Computed values

formula  symmetry  system  observed  functional  remark  highest-frequency Γ mode without LO–TO splitting [cm^-1]
Co2HfSi2  No. 139  biaxially strained by +1% in the (110) plane  -  hybrid DFT (HSE06)  without LO-TO splitting  514
CdF2H2MgO2  No. 6  -  -  DFT (PBEsol)  without LO-TO splitting  3392
strontium dioxide  No. 63  (001) in-plane biaxial strain of +2%, no out-of-plane cell relaxation  unstrained SrO2 (I4/mmm): highest zone-centre phonon 865 cm⁻¹ (powder, Raman)  DFT (r2SCAN)  without LO-TO splitting  870
NPY10  No. 10  -  -  DFT (PBEsol)  without LO-TO splitting  396
AuGaNi2  No. 123  -  -  hybrid DFT (HSE06)  without LO-TO splitting  238
AuSn2  No. 58  -  -  rev-vdW-DF2  doubtful: it relaxed to a cell whose proportions differ from the given one's by over 8%; without LO-TO splitting  154
V3Cu2  I4/mmm  -  -  DFT (r2SCAN)  without LO-TO splitting  316
ordered W0.5Mo0.5Pt  No. 47  -  -  DFT (PBEsol)  without LO-TO splitting  202
CaNi3B  P4mm  -  -  DFT (PBEsol)  without LO-TO splitting  521
3C-carborundum  No. 216  biaxially strained by +0.5% in the (111) plane  unstrained SiC (3C (zinc blende), F-43m): highest zone-centre phonon 797.5 cm⁻¹ (292 K, FTIR reflectance)  GFN1-xTB (tight binding)  without LO-TO splitting  684
BiLu2O6Y  No. 146  -  -  DFT (PBEsol)  without LO-TO splitting  602
ordered In2Se2.5S0.5  No. 8  +2.4% strain along the [010] axis, no transverse cell relaxation  -  r2SCAN+D3(BJ)  without LO-TO splitting  287
AuIrO2  No. 194  -  -  DFT (r2SCAN)  without LO-TO splitting  646
Ag2Cl6RbY  No. 148  -  -  DFT (r2SCAN)  without LO-TO splitting  253
Cl5Cs2OSb  No. 107  -  -  DFT (r2SCAN)  without LO-TO splitting  776
ordered Hf0.5Zr0.5Mn2  No. 216  +0.5% uniaxial deformation along [110]  -  DFT (PBEsol)  without LO-TO splitting  330